Computed values

Compound; Symmetry; System; experiment; Functional; Remark; Atomic volume [A^3/atom]
PbMg2SeTe2; Imm2; -; -; r²SCAN; -; 35.4
Si6CGe5; P3m1; at 4 GPa; -; MACE-MPA-0 (machine-learned potential); -; 19.1
SnHg3Se3Te; P4mm; -; -; rev-vdW-DF2; -; 25.8
ordered In₀.₇₅Al₀.₂₅As; No. 160; -; -; MACE-MPA-0 (machine-learned potential); -; 28.0
ordered Sc₀.₆In₀.₄N; No. 139; -2% biaxial strain in the (001) plane; -; PBEsol; -; 11.5
CuO; F-43m; -; CuO (C2/c): volume 10.13 Å³/atom (diffraction); LDA; -; 10.7
GeSb₂S₄; No. 119; -; -; SevenNet-l3i5 (machine-learned potential); -; 23.8
ZrAgTeSe; No. 160; at 8 GPa; -; PET-OMat-S (machine-learned potential); -; 21.7
HfO2; P42/nmc; at 12 GPa; HfO2 (P21/c) at ambient pressure: volume 11.53 Å³/atom (diffraction); PBE; -; 10.7
In2B2N3As; P-6m2; -; -; rev-vdW-DF2; -; 13.5
BiVSe₄; No. 8; at 1 GPa; -; LDA; -; 22.2
Hf₂CSi; No. 44; -; -; r²SCAN; -; 14.5
CaMnZn; No. 129; -; -; PBEsol; -; 20.4
GeSi2O6; C222; -; -; PET-OMat-S (machine-learned potential); -; 14.9
Y₃InN₄; No. 166; -; -; SevenNet-0 (machine-learned potential); -; 14.4
ZrVN2; P4/mmm; +1.5% uniaxial strain along [110]; -; CHGNet 0.3.0 (machine-learned potential); -; 10.8
ordered Sn₀.₅Ge₀.₅; No. 186; -; -; PBEsol; -; 28.7
monoclinic titanium monoxide; -; +2% biaxial strain in the (001) plane; unstrained TiO (C2/m): volume 10.80 Å³/atom (diffraction); SevenNet-l3i5 (machine-learned potential); -; 11.1
NaLaFeTaO₆; No. 216; at 6 GPa; -; PBEsol; doubtful; 11.1
ordered CdSe₀.₅Te₀.₅; No. 115; -; -; PBEsol; -; 30.9
TiSi; Cmmm; -; -; r2SCAN+rVV10; -; 14.4
YScTa2O8; C2; +1.5% biaxial strain in the (001) plane; -; PBE; -; 12.1
Mn2Ni4TlGa; R-3m; -; -; MACE-MPA-0 (machine-learned potential); -; 13.5
monoclinic RbTaO3; C2/m; -; volume 16.53 Å³/atom (diffraction); PBEsol; -; 16.5
Ti₂NbTa₂C₅; No. 160; -2.25% uniaxial strain along [0001]; -; r²SCAN; -; 10.7
ferroelectric LiTaO3; R3c; +1.5% uniaxial strain along [11-20]; unstrained LiTaO3 (R3c): volume 10.57 Å³/atom (293 K, diffraction); r²SCAN; -; 10.6
Mg₇PbSe₆Te₂; No. 38; -2.4% uniaxial strain along [001]; -; PBE+D3(BJ); -; 29.6
ZrMoSi₄; No. 3; -1.6% uniaxial strain along [001]; -; LDA; -; 14.3
brookite titanium dioxide; No. 61; -1.2% biaxial strain in the (001) plane; unstrained TiO2 (Pbca): volume 10.72 Å³/atom (diffraction); LDA; -; 10.3
CuIn2GeO6; P-6m2; at 16 GPa; -; MACE-MPA-0 (machine-learned potential); -; 11.1
CoVTe4; Cmmm; -; -; SevenNet-0 (machine-learned potential); -; 25.3
SnSi2O6; C222; -; -; LDA; -; 15.6